BaGa4 (I4/mmm, #139) by DFT-r2SCAN → lattice constant a 4.571 Å, lattice constant c 10.70 Å, density 6.180 g/cm³, mean distance to the nearest neighbour 2.805 Å, shortest distance between two atoms 2.603 Å; vs experiment: a = 4.56, c = 10.81 Å (diffraction)
CuF5Hg (C2/m, #12), Ag-on-Hg substitution, substituted fraction x = 1/4 by DFT-r2SCAN → lattice constant a 7.640 Å, lattice constant b 7.967 Å, lattice constant c 3.779 Å, mean distance from the doped site to its 6 nearest neighbours 2.188 Å, change in volume per atom -1.610 %
La3N3Ni2P2 (I4/mmm, #139) by DFT-r2SCAN → lattice constant a 3.804 Å, lattice constant c 21.40 Å, density 6.845 g/cm³, mean distance to the nearest neighbour 2.170 Å, mean distance from P to its nearest neighbour 1.709 Å
4Hb-Se2Ta, Lu-on-Ta substitution (site 2 of 2), substituted fraction x = 1/12 by r²SCAN+D3(BJ) → lattice constant a 3.506 Å, lattice constant c 25.15 Å, mean distance from the doped site to its 6 nearest neighbours 2.738 Å, change in volume per atom 2.169 %
CoCrGe (P6_3/mmc, #194) by DFT-r2SCAN → lattice constant a 4.051 Å, lattice constant c 5.301 Å; vs experiment: a = 4.092, c = 5.145 Å (300 K, diffraction)
BaGaSnH (P3m1), As substituting for Sn, 1 in 9 by DFT-r2SCAN → lattice constant a 4.560 Å, lattice constant c 5.326 Å, mean distance from the doped site to its 3 nearest neighbours 2.641 Å, change in volume per atom -1.083 %
Al2Ga5N5P2 (P1, #1) by DFT-r2SCAN → lattice constant a 3.355 Å, lattice constant b 4.712 Å, lattice constant c 12.16 Å
CdPbSe4Sn2 (P-1, #2) by DFT-r2SCAN → lattice constant a 4.246 Å, lattice constant b 7.293 Å, lattice constant c 7.408 Å
cubic Hf3N4, Mn-on-Hf substitution, 16.7% Mn-doped by DFT-PBEsol → lattice constant a 6.688 Å, mean distance from the doped site to its 8 nearest neighbours 2.291 Å, change in volume per atom 1.221 %
Y2H2ClI3 (P3m1) by r²SCAN+D3(BJ) → lattice constant a 3.928 Å, lattice constant c 14.86 Å
C2CsI3N2 (Pmmn, #59) by DFT-r2SCAN → lattice constant a 6.950 Å, lattice constant b 16.38 Å, lattice constant c 4.622 Å
NiAs-type CuSn, In-on-Sn substitution, 6.25% In-doped by DFT-r2SCAN → lattice constant a 4.130 Å, lattice constant c 5.035 Å, mean distance from the doped site to its 6 nearest neighbours 2.716 Å, change in volume per atom -0.066 %